Simulation summary

Formula, Space group, Method, Average volume per atom [A^3/atom], experimental value
potassium cuprate(III), Cmcm, HSE06, 17.6, volume = 17.39 Å³/atom (diffraction)
TlRuLa3, P63/m, r²SCAN, 30.4, -
NbPd6Al, P4/mmm, r²SCAN, 15.0, -
Sc6GeS5, C2/m, r²SCAN, 18.3, -
Cd2HgSe2S, Cmc21, HSE06, 27.9, -
MoTi7N8, Fm-3m, GGA-PBEsol, 9.3, -
Rh8ThLuB8, P-4m2, r²SCAN, 11.8, -
BiHoRa2O6, Fm-3m, r²SCAN, 16.2, -
TiWSi, P-62m, r²SCAN, 15.0, -
Pb3Co2Fe, Pmma, r²SCAN, 20.2, -
lutetium scandate, Ibca, r2SCAN+rVV10, 12.8, -
pyrochlore Mn2Lu2O7, -, r²SCAN, 10.7, -
IrZr15Si16, C2, r²SCAN, 17.4, -
RbBS2, R-3c, r²SCAN, 27.6, volume = 26.48 Å³/atom (diffraction)
SnV6Si, Pm-3, r²SCAN, 13.9, -
Co4HoTb, F-43m, r²SCAN, 15.2, -
Ru2YSiC, Cmcm, r2SCAN+rVV10, 14.8, -
NaY(SO4)2, C2/m, r2SCAN+rVV10, 13.5, -
PuMg3N4, P2/c, r²SCAN, 11.3, -
zinc oxysulfate, P21/m, r²SCAN, 12.3, volume = 12.29 Å³/atom (diffraction)
AlZn11Sc, C2/m, r²SCAN, 14.9, -
NaSc4S5, Immm, r²SCAN, 18.3, -
ZrLu2CaN4, Fmm2, r²SCAN, 13.3, -
ZnSnC8O8N12H20Cl4, P-1, HSE06+D3, 10.8, -
IrNi2Hf, P4/mmm, r²SCAN, 13.6, -
InCd2AgS4, I-42m, r²SCAN, 25.0, -
Cd2TeO5, C2/c, r²SCAN, 12.8, -
Sc2NiSi, Amm2, r²SCAN, 17.4, -
marcasite-type osmium diantimonide, -, r2SCAN+rVV10, 21.5, "volume = 21.24 Å³/atom (298 K, diffraction)"
Bi3Te4, R-3m, optB86b-vdW, 34.3, -
CuGeAsTe, Pmn21, r²SCAN, 24.3, -
Y2Ta3Ge4, Pnma, r²SCAN, 18.6, -